Computed values

La6FePb2 (space group Fm-3m, cubic) by r2SCAN, with independent particles → extinction coefficient k of the film at 193 nm 2.06, optical constant n of the film at a wavelength of 193 nm 0.54
antiperovskite Mg3SbN by r2SCAN+rVV10 → volume 16.3 Å³/atom
ordered In0.75Al0.25P (space group P-43m, cubic) by G₀W₀@r2SCAN, with spin-orbit coupling where it matters, averaged at 300 K, over all directions → average effective mass of holes in one-shot GW 0.681 mₑ
MnFe3Si4 (space group R3, rhombohedral), gap: HSE06, wavelength: 248, period: 100, width: 30, height: 150 by an index that was given by hand (remark: with an index that was given by hand) → polarization extinction ratio (PER) of the wire grid at 248 nm 29.7 dB, WGP transmission T (λ = 248 nm) 50 %, optical constant n of the film at a wavelength of 248 nm 1.96, extinction coefficient k of the film at 248 nm 2.80
Hf3AlO (space group Cmcm, orthorhombic) by r2SCAN → magnetization M 0.00 μ_B/atom
K2BaSnTe4 (space group I-42m, tetragonal) by r2SCAN+rVV10 → volume 36.8 Å³/atom
TmMn2O5 (space group Pbam, orthorhombic), gap: HSE06, wavelength: 193, period: 100, width: 30, height: 100 by Meep, on r2SCAN with the gap of HSE06 → polarization extinction ratio (PER) of the wire grid at 193 nm 28.5 dB, WGP transmission T (λ = 193 nm) 41 %
CaNiRuB2 (space group Fdd2, orthorhombic) by r2SCAN → formation energy -0.45 eV per atom
zircon-type holmium arsenate by HSE06 (remark: 4f levels left out) → computed direct band gap 6.13 eV
chalcopyrite ZnSiAs2 (space group I-42d) by HSE06+D3 → computed direct band gap 1.70 eV, mass per unit volume 4.86 g/cm³, energy relative to competing phases -101 meV/atom; vs lab value: smallest direct gap 2.13 eV (chalcopyrite, 300 K, A transition, pseudodirect material), density 4.7 g/cm³ (chalcopyrite)
LuScO3 (space group P63cm) by r2SCAN → magnetization M 0.00 μ_B/atom
Bi2(SO4)3 (bismuth sulfate) (space group R-3, rhombohedral) by HSE06 → magnetization M 0.00 μ_B/atom
NiAs2O6 (space group P-31m, trigonal), temperature: 300 by Boltzmann equation in PET-OMat, on a structure that the potential relaxed and DFT didn't → wave-like tunneling fraction of κ_L at room temperature from the Boltzmann transport equation with a machine learning potential 1.81 %, 4ph share of the total scattering rate of heat-carrying phonons at room temperature (phonon BTE with an ML potential) 6.7 %, phonon mean free path at 50% cumulative lattice thermal conductivity at room temperature (BTE, machine-learning potential) 34.7 nm, MLIP lattice thermal conductivity in the a direction at room temperature from the phonon BTE 18.67 W m-1 K-1, lattice thermal conductivity along the b axis at room temperature from the Boltzmann transport equation with a machine-learning potential 18.67 W m-1 K-1, lattice thermal conductivity κ_L in the c direction at room temperature from the phonon BTE with a machine learning interatomic potential 10.67 W m-1 K-1
TlTiSbO6 (space group P312, trigonal) by r2SCAN → volume 12.3 Å³/atom
Ti2WIn (space group Fm-3m) by r2SCAN → formation energy -0.11 eV per atom
CuCrSnS4 (space group Imma), (010) surface by r2SCAN → surface energy 0.67 J/m²
Li2CdTiO4 (space group P2/c, monoclinic) by r2SCANh → optical dielectric constant 4.41, wavenumber of the lowest optical phonon at the Γ point 67 1/cm, wavenumber of the highest vibrational mode at the Brillouin zone center with TO–LO splitting 771 1/cm
InAlSb2 (space group P-4m2) by MPB, on r2SCAN+rVV10 with the gap of HSE06 (remark: the shortest wavelength that was tried) → shortest anomalous-dispersion wavelength λ_min of a waveguide 1088 nm
Gd6WO12 (space group R-3) by HSE06, on the structure from r2SCAN, of the electrons alone, at long wavelengths → birefringence Δn 0.052, optical refractive index 2.034
BaLaCuTe3 (space group Pnma, orthorhombic) by HSE06 → computed direct band gap 1.39 eV, computed band gap with SOC 1.14 eV
Bi2MgTe4 (space group R-3m) by r2SCAN+rVV10 → formation energy -0.48 eV per atom
Ag2GeTe3 (space group Imm2, orthorhombic) by r2SCAN+rVV10 → mass per unit volume 6.03 g/cm³, energy relative to competing phases 21 meV/atom, cohesive energy per atom 3.03 eV per atom, DOS at E_F 0.17 per eV per atom
Pd2SbTe (space group P-6m2, hexagonal) by r2SCAN+rVV10 → formation energy -0.40 eV per atom
Li2ZrP2 (space group P-3m1, trigonal) by r2SCAN → volume 17.1 Å³/atom
alpha-silver gallium oxide (space group R-3m, rhombohedral) by r2SCAN → volume 12.0 Å³/atom; vs lab value: AgGaO2 (Pna21): volume 13.59 Å³/atom (293 K, diffraction)
ZnAlAsS (space group R3m) by HSEsol → computed direct band gap 2.17 eV, mass per unit volume 3.95 g/cm³, energy relative to competing phases 5 meV/atom
Hf2Mn3Ir (space group P6_3/mmc, hexagonal), gap: HSE06, wavelength: 365, period: 100, width: 30, height: 150 by r2SCAN, with independent particles → optical constant n of the film at a wavelength of 365 nm 2.67, extinction coefficient k of the film at 365 nm 2.87
InAlSe3 (space group P61) by HSE06 → computed bandgap 2.63 eV
V3Ni7 (space group C2/m, monoclinic) by r2SCAN, harmonic → min ω_opt(Γ) (r2SCAN, < 0 if imaginary) 127 1/cm, r2SCAN frequency of the highest-lying Γ phonon before the LO-TO correction 292 1/cm, lowest wavenumber of the cell-doubling phonons calculated with r2SCAN (negative if imaginary) 65 1/cm, largest imaginary phonon frequency (r2SCAN, given as negative, 0 if none) 0 1/cm, maximum phonon wavenumber at the r2SCAN level 306 1/cm, mode-averaged phonon frequency ω_avg from the r2SCAN meta-GGA 213 1/cm
Ti5GeSi2(2 1 1) (space group I4/mcm, tetragonal) by r2SCAN → electron work function 4.04 eV
Mg2GeO4 (magnesium orthogermanate) (space group Pnma, orthorhombic) by DD-r2SCANH with spin-orbit coupling → computed bandgap 7.41 eV; vs lab value: Mg2GeO4 (spinel, Fd-3m): optical gap 5.1 eV (film, spectroscopic ellipsometry)
Ru2Ge3(1 0 3) (space group P-4c2, tetragonal) by r2SCAN (remark: may be polar) → surface energy 1.82 J/m²